crystal, space group, system, lab value, functional, remark, V/N [Å^3/atom]
NaNbO3, P4mm, -, NaNbO3 (Pbcm): volume = 11.88 Å³/atom (diffraction), SevenNet-l3i5 (machine-learned potential), -, 13
rhombohedral GaIn₆As₆Sb, "R3m, rhombohedral", under biaxial strain of +1.2% in the (0001) plane, -, PET-OMat-S (machine-learned potential), -, 30
V4TiC5, R-3m, -, -, GFN1-xTB (tight binding), -, 9
Cs2LiNF6, Fm-3m, at 6 GPa, -, r2SCAN, -, 14
trigonal WSnS₂Se₂, "P3̄m1, trigonal", -, -, r²SCAN+rVV10, -, 22
LiTi3O6, Cm, -, -, MACE-MPA-0 (machine-learned potential), -, 11
monoclinic ZrSeTe, "C2/m, monoclinic", -, -, rVV10, -, 29
tetragonal GaCrBr₂F, "P4/mmm, tetragonal", AFM stacking of FM (001) layers, -, PBEsol, -, 21
wurtzite-derived Mg₂PN₃, -, -, volume = 10.87 Å³/atom (diffraction), PET-MAD-S 1.6 (machine-learned potential), -, 11
hexagonal PdZrSi, "P6̄2m, hexagonal", -, -, r2SCAN, -, 16
C4H6Cl10Si4, P-1, at 4 GPa, "C4H6Cl10Si4 (P-1) at ambient pressure: volume = 18.94 Å³/atom (293 K, diffraction)", LDA, -, 14
cubic AlIrNbLi, "F4̄3m, cubic", -, -, HISS, -, 14
trigonal NbMoTiO₆, "P3̄1c, trigonal", -, -, r2SCAN, not the ground state, 11
cubic Co₂W, "Fd3̄m, cubic", -, -, TM, doubtful, 12
monoclinic PbZrBaO₅, "C2/c, monoclinic", under biaxial strain of -1% in the (100) plane, -, MACE-MPA-0 (machine-learned potential), -, 17
PdIn2Br4Cl2, I4/mmm, -1% uniaxial strain along [001], -, PBEsol, -, 26
Nb2WTe6, C2/m, -, -, rev-vdW-DF2, -, 26
rhombohedral Ga₂Au₂LuMg₂, "R3̄m, rhombohedral", -, -, r2SCAN, -, 19
orthorhombic CoNb₁₅, "Cmmm, orthorhombic", -, -, PBEsol, -, 17
Ag3BiO6, Cmmm, -, -, PBEsol, -, 13
rhombohedral TlInF₆, "R3̄, rhombohedral", -, -, HSE06, -, 17
Pb4Zn2Se3Te3, C2/m, at 1.5 GPa, -, r2SCAN, -, 28
tetragonal Al₅Ni₄Ru, "P4/mmm, tetragonal", +1.5% strain applied along the [001] axis, -, PBEsol, -, 12
Zr5MnSb3, P63/mcm, spins ferromagnetic, -, PBEsol, -, 20
tetragonal LaOF, -, -, volume = 16.32 Å³/atom (diffraction), HSE06, -, 16
Zr3TaAu8, Immm, -, -, r2SCAN, -, 18
tetragonal Cu₃Co₄, "I4/mmm, tetragonal", -, -, PBEsol, -, 11
B1 GaN, -, under biaxial strain of -1.5% in the (110) plane, unstrained GaN (P63mc): volume = 11.52 Å³/atom (diffraction), PBEsol, -, 9
monoclinic WSeTe, "C2/m, monoclinic", "C2/m site ordering, fraction of unlike pairs = 55%", -, rev-vdW-DF2, -, 23
rhombohedral CdPb₃Te₄, "R3̄m, rhombohedral", under biaxial strain of -2.4% in the (0001) plane, -, r2SCAN, -, 32
orthorhombic Sc₄As₃S, "Cmmm, orthorhombic", -, -, HSE06, -, 20
orthorhombic RuBaN₃, "Cmcm, orthorhombic", -, -, PBEsol, -, 16